crystal  space group  system  method  remark  result  measured
Ge2SSe  R-3m  at 2 GPa  MACE-MPA-0 (machine-learned potential)  -  cell volume per atom 20.8 Å3/atom  -
orthorhombic ordered Ba0.5Ca0.5TiO3  Pmm2, no. 25  -  DFT-PBEsol  -  computed minimum direct band gap 2.308 eV  -
monoclinic TiTaVSi6  P2, no. 3  +2% isotropic strain within the (100) plane  DFT-r2SCAN  -  cell volume per atom 14.1 Å3/atom  -
Ga3TeS2  -  ultrathin sheet, uniaxial strain of +3% in the sheet plane, transverse to the shortest primitive vector  HSE06@PBE  -  CBM depth below vacuum 3.88 eV  -
tetragonal Ba2InVO6  P4/mmm, no. 123  -  PET-OMAD-S (machine-learned potential)  -  bulk modulus K 139 GPa  -
YInAl2O6  R32  -  revPBE  doubtful: it includes the strain energy of another functional's geometry  formation energy from the elements -2.50 eV atom⁻¹  -
molybdenum  -  -  r²SCAN+rVV10  -  DOS near EF (about ±0.2 eV) 0.562 states/eV per atom; mean Fermi velocity ⟨vF⟩ 8.337 10⁵ m/s; modulus of rigidity (Hill average) 129.1 GPa; VRH Young's modulus 335.5 GPa; single-crystal elastic constant C11 502.2 GPa; single-crystal elastic constant C12 167.1 GPa  shear modulus 120 GPa (bcc), Young's modulus 324 GPa (bcc), C11 463.7 GPa (single crystal, 273 K), C12 172.4 GPa (bcc, single crystal, 298 K)
trigonal Sn5Ge3Si4  P3m1, no. 156  uniaxial strain ∥ [1-100]: -4.5%, transverse dimensions constant  PET-OMat-S (machine-learned potential)  -  E_strained − E_unstrained 16.55 meV atom⁻¹; uniaxial tensile stress (negative in compression) -4.279 GPa  -
monoclinic Cd5MgTe6  C2/m, no. 12  -  DFT-r2SCAN  -  cell volume per atom 28.2 Å3/atom  -
monoclinic ordered Ba0.5Sr0.5TiO3  Pm, no. 6  uniaxial strain ∥ [010]: +2.25%, transverse dimensions constant  PET-OMAD-S (machine-learned potential)  doubtful: the cells may differ in a second way, such as a distortion that only some of them made, so their differences needn't come from the stated change  E_strained − E_unstrained 5.566 meV atom⁻¹; uniaxial tensile stress (negative in compression) 6.017 GPa  -
tetragonal TiSi5N8  I-4, no. 82  under 3 GPa  DFT (LDA)  -  lattice constant a 6.499 angstrom; unit-cell edge length c 6.465 angstrom; mass per unit volume 3.653 g cm⁻³; average nearest-neighbor distance ⟨dNN⟩ 1.735 angstrom; shortest Si–neighbor distance in the first coordination shell 1.710 angstrom; distance from Si to its farthest first-shell neighbor 1.758 angstrom  -
Fe2CrSi2O8  P-1  -  PBE+U  -  cell volume per atom 11.4 Å3/atom  -
orthorhombic MoMnB4  Pmmm, no. 47  -  DFT-PBEsol  -  cell volume per atom 8.1 Å3/atom  -
tetragonal copper  I4/mmm, no. 139  -  WC+SOC  -  DOS near EF (about ±0.2 eV) 0.313 states/eV per atom; mean Fermi velocity ⟨vF⟩ 10.73 10⁵ m/s  -
tetragonal CdPbO2  P4mm, no. 99  under 1.5 GPa  GLLB-SC  -  average electron effective mass 0.50 mₑ  -
rhombohedral Mg3Al2O6  R3m, no. 160  under 4 GPa  DFT-r2SCAN  -  computed minimum direct band gap 4.626 eV  -
GaAlNP  Cm  +1.6% biaxial strain in the (001) plane  DFT-r2SCAN  -  E_strained − E_unstrained 5.146 meV atom⁻¹; mean in-plane normal stress in the tension-positive convention 3.430 GPa  -
trigonal HfTiVN3  P3m1, no. 156  -  PET-OMAD-S (machine-learned potential)  -  lowest optical phonon frequency at Γ (imaginary shown as negative) 129.8 cm⁻¹  -
RuWCN  P-6m2  at 3 GPa  DFT-PBEsol  -  change in cell volume -0.842 %  -
ScAsSe2Te  -  sheet, on the lattice of ScSbSe2Te  HSE06+D3(BJ)  doubtful  CBM depth below vacuum 4.52 eV  -
InSc2BN4  Cm  -0.75% biaxial strain in the (010) plane  DFT-r2SCAN  -  average electron effective mass 0.21 mₑ  -
potassium graphite (KC8)  -  -  DFT-r2SCAN  doubtful  DOS near EF (about ±0.4 eV) 0.181 states/eV per atom  -
hexagonal hafnium nitride  P63/mmc, no. 194  -  DFT-PBEsol  -  cell volume per atom 11.4 Å3/atom  HfN (Fm-3m): volume 11.53 Å³/atom (diffraction)
orthorhombic yttrium oxytungstate  Ccce, no. 68  -  PBE0@PBE  -  computed minimum direct band gap 5.327 eV  -